Q: What does r²SCAN+SOC give for Sn2Ge3Se6 [C2]?
A: The ΔE_f is -0.25 eV per atom.

Task: estimate the SevenNet-0 (machine-learned potential) result for Mg3ZnSTe3 [Pmm2].
Answer: transverse elastic wave velocity in the polycrystal 1.920 km/s and elastic Debye temperature θ_D 206.8 K

Q: What does RPA@r²SCAN give for SrLaPt2P2 [P-3m1]?
A: The ΔE_f is -1.27 eV per atom.

Q: What does TPSS give for MnIr3 [Pm-3m]?
A: The total magnetic moment per atom is 0.57 μB per atom.

Task: estimate the DFT (LDA) result for Zn2GeSiN4 [I-4].
Answer: electron effective mass 0.26 m₀

Q: What does DFT-PBEsol give for Au2HgGeTe4 [I-42m] (on the lattice of Au2HgSiTe4) (remark: without LO-TO splitting)?
A: The highest phonon wavenumber at q = 0 (without LO–TO splitting) is 210 cm⁻¹.

Task: estimate the DFT-HSE06 result for YPdAlSi2 [I-4m2].
Answer: calculated E_gap 0.00 eV

Q: What does PET-OMat-S (machine-learned potential) give for Cu2ZnSnSeTe3 [Cm] (+3% biaxial strain in the (001) plane, other dimensions held) (remark: without LO-TO splitting)?
A: The highest phonon wavenumber at q = 0 (without LO–TO splitting) is 176 cm⁻¹.

Task: estimate the vdW-DF-cx result for Hf2SnS4Se2 [P-3m1].
Answer: ΔE_f -1.25 eV per atom

Task: estimate the DFT-PBEsol result for Cd2BeSeTe2 [Imm2] (remark: doubtful).
Answer: direction-averaged optical dielectric constant 8.632 and orientationally averaged refractive index in the long-wavelength limit 2.938

Q: What does DFT-PBEsol give for In2AlGaSe6 [P1]?
A: The K_0 is 27 GPa.

Task: estimate the DFT-r2SCAN result for hexagonal Sc3In (remark: doubtful).
Answer: ρ_ph(300 K) in the ab plane 103.5 uOhm cm, phonon resistivity ρ_ph parallel to c at T = 300 K 121.3 uOhm cm, e-ph coupling constant 0.680 and electronic mean free path at T = 300 K 1.414 nm

Q: What does DFT-PBEsol give for Hf6NiPt [Pm-3] (remark: without LO-TO splitting)?
A: The highest phonon wavenumber at q = 0 (without LO–TO splitting) is 210 cm⁻¹.

Q: What does r²SCAN+D3(BJ) give for LiAgGeO3 [P212121]?
A: The electron effective mass is 0.44 m₀.

Q: What does PET-MAD-S 1.6+D3(BJ) (machine-learned potential) give for NbRhSn [F-43m]?
A: The V/N is 19.3 Å³/atom.
In experiments on NbRhSn (F-43m), the volume is 19.21 Å³/atom (diffraction).

Q: What does DFT-PBEsol give for Ti2HfZn3 [P4/mmm]?
A: The frequency of the lowest Γ-point optical mode (negative values denote imaginary frequencies) is 100.1 cm⁻¹.